Ti₂MnIr₂NiAl₂ (P4̄m2), substitutional Pt impurity at the Ir site (site 1 of 2), 1/8 substitution
functional: r2SCAN meta-GGA
unit-cell parameter a: 4.208 Å
unit-cell parameter c: 6.057 Å
mean distance between the dopant and its 8 nearest neighbours: 2.600 Å
volume change per atom: 0.289 %

AgZn₃InS₅ (P1), substitutional Mg impurity at the Zn site (site 1 of 6), 1/12 substitution
functional: HSE06 hybrid DFT
unit-cell parameter a: 6.468 Å
unit cell dimension b: 6.854 Å
unit-cell parameter c: 10.46 Å
mean distance between the dopant and its 4 nearest neighbours: 2.438 Å
volume change per atom: 0.673 %

Ti₄MoC₅ (R3̄m), substitutional Hf impurity at the Ti site (site 1 of 2), 1/16 substitution
functional: r2SCAN meta-GGA
unit-cell parameter a: 3.068 Å
unit-cell parameter c: 37.80 Å
mean distance between the dopant and its 6 nearest neighbours: 2.224 Å
volume change per atom: 1.206 %

HfTiO₄ (hafnium titanate) (P4/nbm)
functional: r2SCAN meta-GGA
unit-cell parameter a: 5.045 Å
unit-cell parameter c: 4.866 Å
ρ: 7.785 g/cm3
mean nearest-neighbour distance: 1.920 Å
Hf–neighbour distance averaged over the 8 closest atoms: 2.178 Å
experiment: HfTiO4 (Pbcn): density 7.21 g/cm³

CrWN₂ (Cm), substitutional Mo impurity at the Cr site, 1/8 substitution
functional: DFT (PBEsol)
unit-cell parameter a: 4.919 Å
unit cell dimension b: 2.857 Å
unit-cell parameter c: 5.570 Å
mean distance between the dopant and its 6 nearest neighbours: 2.149 Å
volume change per atom: 0.769 %

MgPt2Ga (Fmmm)
functional: r2SCAN meta-GGA
unit-cell parameter a: 5.734 Å
unit cell dimension b: 5.739 Å
unit-cell parameter c: 7.259 Å
ρ: 13.46 g/cm3
mean nearest-neighbour distance: 2.722 Å
Mg–neighbour distance averaged over the 12 closest atoms: 2.770 Å

Ba₄Au₃Al (Pmm2)
functional: r2SCAN meta-GGA
unit-cell parameter a: 4.697 Å
unit cell dimension b: 4.818 Å
unit-cell parameter c: 12.32 Å

BaAg₄Zn₄ (I4/m)
functional: r2SCAN meta-GGA
unit-cell parameter a: 9.248 Å
unit-cell parameter c: 4.462 Å
ρ: 7.226 g/cm3
mean nearest-neighbour distance: 2.684 Å
shortest interatomic distance: 2.563 Å

TlBi2Cl7 (P-1)
functional: HSE06 hybrid DFT
unit-cell parameter a: 7.353 Å
unit cell dimension b: 8.850 Å
unit-cell parameter c: 11.00 Å

LiNbWO6 (P-421m)
functional: r2SCAN meta-GGA
unit-cell parameter a: 4.688 Å
unit-cell parameter c: 9.264 Å
experiment: a = 4.682, c = 9.275 Å (diffraction)

In₅GaAs₂Sb₄ (C2)
functional: r2SCAN meta-GGA
unit-cell parameter a: 14.19 Å
unit cell dimension b: 6.323 Å
unit-cell parameter c: 8.955 Å
ρ: 5.578 g/cm3
mean nearest-neighbour distance: 2.657 Å
angle between the a and c axes of the conventional cell: 108.4 °

Sr₃Mg₂ (P4/mmm)
functional: r2SCAN meta-GGA
unit-cell parameter a: 4.237 Å
unit-cell parameter c: 22.85 Å

BaCaCuBiO₅ (P4mm), substitutional N impurity at the O site (4-fold site), 1/20 substitution
functional: r2SCAN meta-GGA
unit-cell parameter a: 3.993 Å
unit-cell parameter c: 8.573 Å
mean distance between the dopant and its 2 nearest neighbours: 2.086 Å
volume change per atom: -0.593 %

Heusler Co₂FeSi, substitutional Ag impurity at the Fe site, 1/8 substitution
functional: DFT (PBEsol)
unit-cell parameter a: 5.581 Å
mean distance between the dopant and its 8 nearest neighbours: 2.522 Å
volume change per atom: 1.660 %

BaLaNSe (Pca2₁)
functional: r2SCAN meta-GGA
unit-cell parameter a: 6.859 Å
unit cell dimension b: 10.80 Å
unit-cell parameter c: 6.566 Å
ρ: 5.040 g/cm3
mean nearest-neighbour distance: 2.631 Å
mean nearest-neighbour (NN) separation for barium: 2.827 Å

Ga₄Te₃S (P3̄m1), substitutional Zn impurity at the Ga site (site 2 of 4), 1/24 substitution
functional: r2SCAN+D3(BJ)
unit-cell parameter a: 3.971 Å
unit-cell parameter c: 32.70 Å
mean distance between the dopant and its 4 nearest neighbours: 2.546 Å
volume change per atom: -0.780 %